DFT results

| Formula | Symmetry | Method | Result | expt. |
|---|---|---|---|---|
| Sr(OH)2 | Pnma, no. 62 | rVV10 | lattice parameter a 9.903 Å; unit-cell parameter b 3.927 Å; unit-cell parameter c 6.063 Å | - |
| orthorhombic OsB2 | Pmmn, no. 59 | DFT (r2SCAN) | lattice parameter a 2.877 Å; unit-cell parameter b 4.684 Å; unit-cell parameter c 4.076 Å | a = 4.684, b = 2.871, c = 4.075 Å (on the paper's own axes) |
| Pd2Ga | Pnma, no. 62 | PBE+D3 | lattice parameter a 5.476 Å; unit-cell parameter b 4.062 Å; unit-cell parameter c 7.789 Å | a = 5.493, b = 4.064, c = 7.814 Å (diffraction, on the paper's own axes) |
| lacunar spinel GaV4Se8 | F-43m, no. 216 | DFT (PBE) | lattice parameter a 10.240 Å | a = 10.141 Å (cubic lacunar spinel, powder, 300 K, x-ray diffraction) |
| CsCdAuS2 | Cmme, no. 67 | PBE+D3 | lattice parameter a 6.570 Å; unit-cell parameter b 13.902 Å; unit-cell parameter c 6.097 Å | a = 6.583, b = 14.055, c = 6.037 Å (diffraction, on the paper's own axes) |
| beta-tungsten oxide (W10O29) | - | rev-vdW-DF2 | lattice parameter a 12.120 Å; unit-cell parameter b 3.798 Å; unit-cell parameter c 23.774 Å; beta 94.43 degrees | a = 12.08, b = 3.782, c = 23.62 Å (polycrystal, powder X-ray diffraction, on the paper's own axes) |
| KH3Se2O6 | Pbcn, no. 60 | r²SCAN+D3 | lattice parameter a 15.959 Å; unit-cell parameter b 6.115 Å; unit-cell parameter c 6.271 Å | - |
| Fe3Al2Si4 | Cmcm, no. 63 | BEEF-vdW | lattice parameter a 3.652 Å; unit-cell parameter b 12.216 Å; unit-cell parameter c 10.072 Å | a = 3.669, b = 12.385, c = 10.147 Å (293 K, diffraction, on the paper's own axes) |
| GdIr2 | Fd-3m, no. 227 | rev-vdW-DF2 | lattice parameter a 7.569 Å | a = 7.55 Å (C15 Cu2Mg type) |
| ZrTe3O8 | Ia-3 | HSE06+D3 | lattice parameter a 11.163 Å | a = 11.308 Å (293 K, diffraction) |
| full-Heusler Ni2TiIn | - | revPBE | lattice parameter a 6.168 Å | a = 6.098 Å (X-ray diffraction) |
| RbInS2 | C2/c, no. 15 | RPBE | lattice parameter a 11.544 Å; unit-cell parameter b 11.544 Å; unit-cell parameter c 16.250 Å; beta 100.22 degrees | a = 11.065, b = 11.064, c = 15.58 Å (single crystal, 153 K, single-crystal X-ray diffraction, on the paper's own axes) |
| Cd4P2I3 | Pbca | rVV10 | lattice parameter a 12.825 Å; unit-cell parameter b 13.101 Å; unit-cell parameter c 12.896 Å | a = 12.654, b = 12.89, c = 12.725 Å (diffraction, on the paper's own axes) |
| HoB2 | P6/mmm | DFT (r2SCAN) | lattice parameter a 3.278 Å; unit-cell parameter c 3.828 Å | a = 3.281, c = 3.813 Å (AlB2 type, polycrystal, X-ray diffraction) |
| hexagonal MgB2 | - | AM05 | lattice parameter a 3.064 Å; unit-cell parameter c 3.493 Å | a = 3.086, c = 3.522 Å (hexagonal) |
| hexagonal YMnO3 | P63cm, no. 185 | SCAN | lattice parameter a 6.101 Å; unit-cell parameter c 11.428 Å | a = 6.141, c = 11.4 Å (hexagonal) |
| CaB3O3(OH)5·4H2O | P21/c | PBE+D3 | lattice parameter a 8.245 Å; unit-cell parameter b 12.050 Å; unit-cell parameter c 10.554 Å; beta 114.23 degrees | - |
| Co4Nb2O9 | P-3c1 | PBE0 | lattice parameter a 5.169 Å; unit-cell parameter c 14.091 Å | a = 5.168, c = 14.127 Å (corundum-type trigonal, 300 K, X-ray powder diffraction) |
| AgBiP2S6 | P-1, no. 2 | DFT (PBEsol) | lattice parameter a 6.347 Å; unit-cell parameter b 7.188 Å; unit-cell parameter c 9.639 Å; interaxial angle alpha 93.33 degrees; beta 90.58 degrees; unit-cell parameter γ 96.72 degrees | a = 6.383, b = 7.144, c = 9.537 Å (single crystal, 298 K, single-crystal X-ray diffraction, on the paper's own axes) |
| natrotantite (Na2Ta4O11) | - | vdW-DF2 | lattice parameter a 6.363 Å; unit-cell parameter c 37.380 Å | a = 6.209, c = 36.609 Å (natrotantite) |
| cubic Laves phase GdAl2 | - | DFT (r2SCAN) | lattice parameter a 7.889 Å | a = 7.9 Å (powder) |
| Ti2AlC MAX phase | P63/mmc | r²SCAN-L | lattice parameter a 3.054 Å; unit-cell parameter c 13.658 Å | a = 3.04, c = 13.6 Å (powder, XRD) |
| MAX-phase Ti2GeC | - | rVV10 | lattice parameter a 3.111 Å; unit-cell parameter c 13.024 Å | a = 3.07, c = 12.93 Å (MAX phase) |
| Ba3Tb2P4S16 | Pbcn | LAK | lattice parameter a 19.469 Å; unit-cell parameter b 10.423 Å; unit-cell parameter c 12.820 Å | a = 19.113, b = 10.261, c = 12.616 Å (293 K, diffraction, on the paper's own axes) |